Computed values

Experimentally, Lu2Te5O13 (P-1) has a volume of 14.93 Å³/atom (diffraction). Within r²SCAN+D4, Lu2Te5O13 (space group P-1, no. 2) is found to have a V/N of 15 Å³ per atom.
Within r2SCAN meta-GGA, strontium aluminum germanide (SrAl2Ge2) (space group P-3m1, no. 164) is found to have an enthalpy of formation of -0.5 eV/atom.
The (10-11) surface of CrAs (space group P63/mmc) was studied in r2SCAN meta-GGA, where its surface energy γ equals 1.4 J/m2.
Within r²SCAN+rVV10, In4GeSb2Te (space group I-42m, no. 121) is found to have a mass density of 5.60 g/cm^3, an energy above the lowest-energy combination of other phases of 6 meV/atom and an energy of cohesion of 3.05 eV/atom.
palladium silver germanide (Pd6Ag3Ge) (space group C2/m, no. 12) was studied in r2SCAN meta-GGA, where its total magnetic moment per atom equals 0.0 μ_B/atom.
BaPtIn6 (space group P4/mmm) was studied in r2SCAN meta-GGA, where its enthalpy of formation equals -0.5 eV/atom.
Within r²SCAN+rVV10, the (10-14) surface of ScTaC2 (space group R-3m) is found to have an E_vac − EF of 4.3 eV.
Within r²SCAN+D4, intermetallic AgBi3 (space group Imm2, no. 44) is found to have a V/N of 29 Å³ per atom.
Within RPBE, the GeSi7 (100) surface (space group P-43m, no. 215) (remark: on (100), nearest to Si) is found to have a RPBE energy barrier for dissociative chemisorption of H2(g) of 0.238 eV and a DFT-RPBE transition state energy for dissociative chemisorption of H2 of 0.24 eV.
radium yttrium oxide (RaY2O2) (space group I4/mmm, no. 139) was studied in r²SCAN+rVV10, where its K0 equals 34 GPa.
the Co5SiB2 (103) surface (space group I4/mcm, no. 140) was studied in r2SCAN meta-GGA, where its surface energy γ equals 2.5 J/m2.
Within r2SCAN meta-GGA, the (310) face of scandium antimonide (Sc4Sb3) (space group I-43d, no. 220) is found to have a surface energy γ of 0.9 J/m2.
Ga2Al3O8 (space group C2/m) was studied in r2SCAN meta-GGA, where its calculated electronic band gap equals 0.0 eV.
NaMgAs (space group P4/nmm) was studied in r²SCAN+rVV10, where its calculated electronic band gap equals 1.7 eV.
Co5Ni4 (space group I4/mmm) was studied in r2SCAN meta-GGA, where its max. atomic moment equals 1.97 μ_B, its μ_0M_s equals 1.44 T, its magnitude of the spin polarisation P at the Fermi energy equals 70 % and its E(lowest non-FM order) − E(FM) equals 109 meV per magnetic atom.
Within r²SCANh, MgTeO4 (space group P21/c, no. 14) is found to have a V/N of 11 Å³ per atom.
Within r2SCAN meta-GGA, Ti3MnB4 (space group Pmmm) is found to have an enthalpy of formation of -0.9 eV/atom.
ilmenite-type CuVO3 (space group R-3, no. 148) was studied in r2SCAN meta-GGA, where its mass density equals 5.47 g/cm^3, its energy above the lowest-energy combination of other phases equals -6 meV/atom and its energy of cohesion equals 5.32 eV/atom.
MgCd4O5 (space group P3m1) was studied in HSE06 hybrid DFT, where its calculated electronic band gap equals 1.0 eV.
A Si dopant on a Sb site in CuAu-ordered InGaSb2 was studied in the study of a defect (r²SCAN+rVV10, against HSE06's band edges), where its E_form (mid-gap Fermi level, growth conditions favoring the defect) equals 0.45 eV.
Within r2SCAN meta-GGA, silver rhodium telluride (AgRhTe4) (space group P21/c, no. 14) is found to have an enthalpy of formation of -0.3 eV/atom.
magnesium mercury selenide (Mg2HgSe3) (space group Cc, no. 9) was studied in r2SCAN meta-GGA, where its mass density equals 4.95 g/cm^3, its energy above the lowest-energy combination of other phases equals 14 meV/atom and its energy of cohesion equals 2.97 eV/atom.
Within r²SCAN+U, copper magnesium iron oxide (Cu3MgFe2O8) (space group C2/m, no. 12) is found to have a K0 of 185 GPa.
Within r²SCAN, against HSE06's band edges, Cu at an interstitial site in rankinite (tricalcium disilicate) is found to have a donor ionisation energy (EC − ED) of 1.75 eV, an acceptor CTL w.r.t. VBM of 4.74 eV and a depth of the defect's deepest level from the nearer band edge of 1.75 eV.